Computed values

compound	space group	case	lab value	theory	remark	result
AgAu3Cu2Sn2	Pm	+1.5% biaxial strain in the (001) plane	-	PET-MAD-S 1.6 (machine-learned potential)	-	strain energy per atom 1.899 meV atom⁻¹; mean biaxial stress (tension positive) 1.040 GPa
hcp Cu	P63/mmc	-	-	DFT-PBE	-	lowest optical phonon frequency at Γ (imaginary shown as negative) 107.0 cm⁻¹
Sr4Y2Fe2O9 (strontium yttrium iron oxide)	Fmmm, orthorhombic	-	-	PBE+U	-	E_f -2.89 eV per atom
La2FeScO6 (lanthanum iron scandium oxide)	R-3, rhombohedral	+1.5% uniaxial deformation along [0001]	-	WC	-	net magnetization 0.49 Bohr magnetons per atom
AlBAsSb	R3m, rhombohedral	-0.75% equibiaxial strain in (0001)	-	DFT-r2SCAN	-	N(E) within ~0.2 eV of EF 0.155 states/eV per atom; mean magnitude of the group velocity on the Fermi surface 4.029 10⁵ m/s; strain energy per atom 0.864 meV atom⁻¹; mean biaxial stress (tension positive) -0.818 GPa
gamma-Si3N4	Fd-3m	+5.4% shear strain between [001] and [110]	-	DFT-PBE	-	strain energy per atom 25.06 meV atom⁻¹; shear component of the stress tensor 17.59 GPa
Sc2Se3 (scandium selenide)	R-3m, rhombohedral	-	-	PET-OMat-S+D3(BJ) (machine-learned potential)	-	lowest optical phonon frequency at Γ (imaginary shown as negative) 66.23 cm⁻¹
GeSb2Te4	R-3m, rhombohedral	-	-	DFT (LDA)	-	computed bandgap energy 0.00 eV
SrC2-I	-	-3% uniaxial deformation along [110]	unstrained SrC2 (I4/mmm): highest zone-centre phonon 1850 cm⁻¹ (powder)	PBEsol+D4	without LO-TO splitting	ω_max(Γ) 1866 cm⁻¹
NbSnSSe3	P3m1, trigonal	-	-	r2SCAN+rVV10	-	N(E) within ~0.4 eV of EF 0.492 states/eV per atom
LiNi2AlO4 (lithium nickel aluminum oxide)	P4/nmm, tetragonal	-	-	PBE+U	-	cell parameter a 7.275 Å; c-axis lattice parameter 3.360 Å
ordered TiSi0.5Ge0.5	Pmma, orthorhombic	+3% equibiaxial strain in (100)	-	DFT-PBEsol	-	longest Ge–neighbour distance in the first coordination sphere 2.598 Å; strain perpendicular to the (100) plane -2.895 %
Tb-Ni-Sn compound Tb2Ni3Sn9	Cmcm, orthorhombic	-	-	DFT-PBE	4f levels left out	computed E_CBM − E_VBM over the mesh k-points only (may exceed the true Eg, taken as 0 if below 0.1 eV) 0.00 eV
Hg3SeTe2	P3m1	-1.2% uniaxial strain along [0001]	-	optB88-vdW	-	strain energy per atom 0.703 meV atom⁻¹; uniaxial normal stress (compression negative) -0.532 GPa
Sb5Al2P2As5	R3m, rhombohedral	-	-	DFT-PBEsol	-	ρ_calc 4.492 g/cm3; average nearest-neighbor distance 2.580 Å; cell parameter a 3.882 Å; c-axis lattice parameter 93.42 Å; mean distance between the antimony site and the 4 closest atoms 2.860 Å
zinc-blende WC	-	-	-	PET-OMat-S (machine-learned potential)	-	C11 280.4 GPa; C12 248.7 GPa; C44 -36.51 GPa
MoSeTe	-	sheet	-	AM05	doubtful: the gap is so narrow that the bands may be crossed or inverted	computed minimum direct energy gap 0.254 eV
CaSrTi2O6	P4mm	-	-	DFT-r2SCAN	-	mean atomic volume 11.8 Å3/atom
Pb7S5Te2	C2/m, monoclinic	-1.5% uniaxial deformation along [010]	-	DFT-PBEsol	-	cell parameter a 14.32 Å; length of lattice vector b 4.224 Å; c-axis lattice parameter 12.85 Å; ρ_calc 8.011 g/cm3; average nearest-neighbor distance 2.965 Å; minimum distance from S to its nearest neighbors 2.916 Å
BiGeSbTe4	I-4m2, tetragonal	-	-	DFT-r2SCAN	-	mean atomic volume 32.9 Å3/atom
InGaAlP3 (indium gallium aluminum phosphide)	Imm2, orthorhombic	+3% equibiaxial strain in (001)	-	GFN1-xTB (tight binding)	-	strain energy per atom 11.38 meV atom⁻¹; mean biaxial stress (tension positive) 2.553 GPa
ordered Ge1.5Si1.5N4	C2, monoclinic	-1.2% equibiaxial strain in (010)	-	HSE06@PBE	-	computed minimum direct energy gap 4.462 eV
C54 TiSi2	Fddd	+2% biaxial strain in the (001) plane	TiSi2 (Fddd): a = 4.8, b = 8.268, c = 8.552 Å (diffraction, on the paper's own axes); unstrained TiSi2 (orthorhombic, Fddd): density 4 g/cm³	DFT-PBE	-	cell parameter a 4.902 Å; length of lattice vector b 8.433 Å; c-axis lattice parameter 8.517 Å; ρ_calc 3.925 g/cm3; average nearest-neighbor distance 2.548 Å; minimum distance from Si to its nearest neighbors 2.541 Å
CuAu-ordered GaAs0.5Sb0.5	-	+2.4% equibiaxial strain in (001)	-	DFT-PBEsol	-	strain energy per atom 7.878 meV atom⁻¹; mean biaxial stress (tension positive) 2.056 GPa
InCl (indium chloride)	Cmcm, orthorhombic	+2.4% uniaxial deformation along [010]	unstrained InCl (Cmcm): density 4.18 g/cm³ (red form)	DFT-PBEsol	-	cell parameter a 4.228 Å; length of lattice vector b 12.18 Å; c-axis lattice parameter 4.329 Å; ρ_calc 4.479 g/cm3; average nearest-neighbor distance 2.848 Å; minimum distance from In to its nearest neighbors 2.848 Å
Mg4SnSiO8	P3m1	-	-	HSE06@PBE	-	computed bandgap energy 4.74 eV
GeHf5N8	R-3m, rhombohedral	-	-	PET-MAD-S 1.6 (machine-learned potential)	-	mean atomic volume 12.6 Å3/atom
Sc-Mn-Co compound ScMnCo	Amm2, orthorhombic	+2% equibiaxial strain in (100), other strain components zero	-	DFT-PBE	doubtful	N(E) within ~0.4 eV of EF 1.126 states/eV per atom; spin polarization near EF -8.95 %; largest atomic spin magnetic moment 2.396 μB; strain energy per atom 11.43 meV atom⁻¹; mean biaxial stress (tension positive) 2.740 GPa
Li3BiS3	R3c	-	-	PBE0	-	computed minimum direct energy gap 4.327 eV
PdAuBi8	C222	-2% biaxial strain in the (100) plane	-	DFT-r2SCAN	-	computed bandgap energy 0.00 eV
ordered WSe1.75Te0.25	P3m1, trigonal	-	-	GFN1-xTB (tight binding)	-	mean atomic volume 18.9 Å3/atom
CdHgZn2S4	Cm	at 3 GPa	-	PBE+D3(BJ)	-	computed minimum direct energy gap 0.921 eV